compound & space group & case & theory & remark & result & experiment \\
\hline
Al8PAs5Sb2 & R3m & -1% biaxial strain in the (11-20) plane & PET-OMat-S (machine-learned potential) & - & strain energy 2.141 meV per atom; average in-plane normal stress (+ tensile, − compressive) -1.371 GPa & - \\
NiS$_{2}$SeSi & C2/m & - & rev-vdW-DF2 & - & volumetric mass density 3.705 g cm⁻³; average nearest-neighbor distance 2.196 angstrom; lattice constant a 14.15 angstrom; length of lattice vector b 3.357 angstrom; c lattice constant 9.039 angstrom; conventional unit cell angle β 106.3 deg & - \\
AgBi$_{2}$SnTe$_{4}$ & P2/m & - & PET-MAD-S 1.6 (machine-learned potential) & - & formation energy -0.18 eV atom⁻¹ & - \\
Br$_{3}$Te & Cm & - & TASK & doubtful & m$_{h}$* (harmonic average over directions) 2.747 m_0 & - \\
GaGe$_{3}$Ru$_{4}$ & R3 & - & SevenNet-l3i5 (machine-learned potential) & - & formation energy -0.30 eV atom⁻¹ & - \\
Au$_{4}$CaPt$_{2}$ & I4/mmm & [110] axis strained uniaxially by -1.2% & DFT-r2SCAN & - & cell volume per atom 18.5 Å3/atom & - \\
GaO$_{3}$Ru & R$\bar{3}$ & - & SevenNet-0 (machine-learned potential) & - & lowest ω$_{opt}$(Γ) (< 0 if imaginary) -40.33 cm^-1 & - \\
Ge$_{3}$NiY$_{2}$ & P6/mmm & - & PET-OMat-S (machine-learned potential) & - & polycrystalline shear modulus in the Voigt-Reuss-Hill approximation 59.70 GPa; Hill-averaged Young's modulus 146.7 GPa; C11 195.9 GPa; C12 75.93 GPa; C13 40.27 GPa; C33 131.8 GPa & - \\
In4Al2P3Sb2As & R3 & - & PBEsol0 & - & calculated minimum direct energy gap 1.135 eV & - \\
Br$_{4}$C & C2/c & 8 GPa & HSE06+D3 & - & cell volume per atom 21.5 Å3/atom & - \\
Mg$_{5}$Se$_{4}$Te$_{2}$Zn & P3m1 & - & PET-OMat-S (machine-learned potential) & - & formation energy -1.01 eV atom⁻¹ & - \\
GePbPt$_{5}$ & P4/mmm & - & DFT-PBEsol & - & C33 276.8 GPa; C44 62.18 GPa; Hill-averaged Poisson ratio 0.358; longitudinal sound velocity v$_{l}$ (polycrystalline) 4.022 km s⁻¹; polycrystalline shear wave velocity 1.893 km s⁻¹; Debye temperature (elastic) 248.6 K & - \\
ordered BiIn$_{0.5}$Ga$_{0.5}$CO & P3m1 & - & DFT-PBEsol & - & lowest ω$_{opt}$(Γ) (< 0 if imaginary) 24.93 cm^-1 & - \\
pyrite-type GeN$_{2}$ & - & -3% strain along [111], no Poisson relaxation & DFT-r2SCAN & - & lowest photon energy hν with α ≥ 10 μm⁻¹ 4.307 eV; R at 589 nm 19.56 %; refractive index at 589 nm 2.586; extinction coefficient k at 589 nm 0.000; refractive index at 193 nm 3.430; extinction coefficient k at 193 nm 1.145 & - \\
Al$_{5}$Hf$_{3}$ & Pmmm & - & OFR2 & - & density of electronic states g(E) within roughly 0.2 eV on either side of the Fermi level 0.474 states/eV per atom & - \\
AgCaSb & Pnma & - & DFT-HSE06 & - & maximum distance from Sb to its first-shell neighbors 3.294 angstrom & - \\
C$_{14}$H$_{22}$CuN$_{4}$ & P$\bar{1}$ & 1 GPa & r2SCAN+D3(BJ)-ATM & - & cell volume per atom 7.6 Å3/atom & C14H22CuN4 (P-1) at ambient pressure: volume = 8.91 Å³/atom (173 K, diffraction) \\
Ba$_{2}$MoO$_{6}$Zn & Fm$\bar{3}$m & - & HSE12 & - & calculated VBM–CBM gap 4.15 eV & - \\
C$_{14}$H$_{12}$O$_{8}$S$_{4}$ & P$\bar{1}$ & [100] axis strained uniaxially by +1.2% & GW (G₀W₀@r2SCAN) & - & calculated minimum direct energy gap 2.962 eV & - \\
AgClH$_{2}$O & Pmma & under biaxial strain of -2% in the (001) plane & DFT-r2SCAN & - & lattice constant a 6.052 angstrom; length of lattice vector b 3.991 angstrom; c lattice constant 5.655 angstrom; volumetric mass density 3.922 g cm⁻³; average nearest-neighbor distance 1.535 angstrom; min. Cl–1NN distance 2.239 angstrom & - \\
SnTe$_{2}$ & I4/mcm & - & DFT-PBEsol & - & C33 49.41 GPa; C44 24.73 GPa; Hill-averaged Poisson ratio 0.342 & - \\
As$_{4}$N$_{6}$O & Pnnm & - & DFT-PBEsol & without LO-TO splitting & highest phonon wavenumber at q = 0 (without LO–TO splitting) 1030 cm^-1 & - \\
Ba2RuPbS6 & P4/mmm & at 1 GPa & DFT-r2SCAN & - & density of electronic states g(E) within roughly 0.2 eV on either side of the Fermi level 0.389 states/eV per atom; maximum atom-resolved spin moment 2.000 μB & - \\
Ag$_{2}$SbY & P6$_{3}$/mmc & - & PET-OMat-S (machine-learned potential) & - & cell volume per atom 22.9 Å3/atom & - \\